First-principles data

zincblende InP (F-43m, cubic), +1.2% (001) biaxial strain by GW (G0W0 from LDA) → calculated bandgap energy 1.10 eV; vs measured: unstrained InP (zincblende, F-43m): band gap 1.34 eV (298 K, direct)
CdHgBeTe3 (P3m1), -0.75% uniaxial strain along [1-100] by DFT-PBE (remark: doubtful) → calculated bandgap energy 0.43 eV
InGa5N6 (R3), +1.6% biaxial strain in the (11-20) plane by DFT-PBE → calculated bandgap energy 0.97 eV
matlockite-type BaFCl (P4/nmm, tetragonal), lattice parameters set to BaFBr values by HSE06@PBE → calculated bandgap energy 6.91 eV
ordered MoS<sub>1.5</sub>Se<sub>0.5</sub> (P2<sub>1</sub>/m, monoclinic) by PBE0@PBE → calculated bandgap energy 1.85 eV; vs measured: MoS1.5Se0.5 (alloy, P63/mmc): optical gap 1.79 eV (1 layer, photoluminescence)
SnSi<sub>5</sub>C<sub>6</sub> (Cm, monoclinic), -3.6% (001) biaxial strain by DFT-PBEsol → calculated bandgap energy 1.62 eV
Ni<sub>2</sub>AuSn (P4/mmm, tetragonal) by DFT (r2SCAN) → calculated bandgap energy 0.00 eV
H<sub>4</sub>MnO<sub>2</sub>BrCl (Cm, monoclinic) by hybrid DFT (HSE06) → calculated bandgap energy 4.65 eV
anti-K2NiF4-type Ca<sub>4</sub>Sb<sub>2</sub>O by HSE06@PBE → calculated bandgap energy 1.69 eV
AlGa2N3 (Cc), -1.5% uniaxial strain along [100] by PBE0@PBE → calculated bandgap energy 4.47 eV; vs measured: AlGa2N3 (alloy, P63mc): band gap 4.09 eV (film, photoluminescence peak)
ordered BaZr<sub>0.5</sub>Ti<sub>0.5</sub>O<sub>3</sub> (Pmm2, orthorhombic) by DFT-PBE → calculated bandgap energy 2.36 eV; vs measured: BaZr0.5Ti0.5O3 (alloy, Pm-3m): band gap 3.3 eV (diffuse reflectance)
ordered Cd<sub>0.5</sub>Zn<sub>0.5</sub>O (P3m1, trigonal), under 10 GPa pressure by AM05 (remark: doubtful: so small a gap may close between the k-points) → calculated bandgap energy 0.06 eV
ordered ScIn<sub>0.5</sub>Ga<sub>0.5</sub>O<sub>3</sub> (R3, rhombohedral), R3-ordered, unlike-pair fraction 75% by PBE0 → calculated bandgap energy 5.46 eV
GeBi<sub>2</sub>Ga<sub>2</sub>Te<sub>7</sub> (P-3m1, trigonal), lattice parameters set to GeBi<sub>2</sub>Sb<sub>2</sub>Te<sub>7</sub> values by rev-vdW-DF2 → calculated bandgap energy 0.00 eV
SrSnBr<sub>4</sub> (P4/nmm, tetragonal) by HSE06@PBE → calculated bandgap energy 3.33 eV
LaScO<sub>3</sub> (P3m1, trigonal), under 8 GPa pressure by DFT-PBE → calculated bandgap energy 3.63 eV; vs measured: LaScO3 (Pnma) at ambient pressure: band gap 6.0 eV (onset of optical conductivity)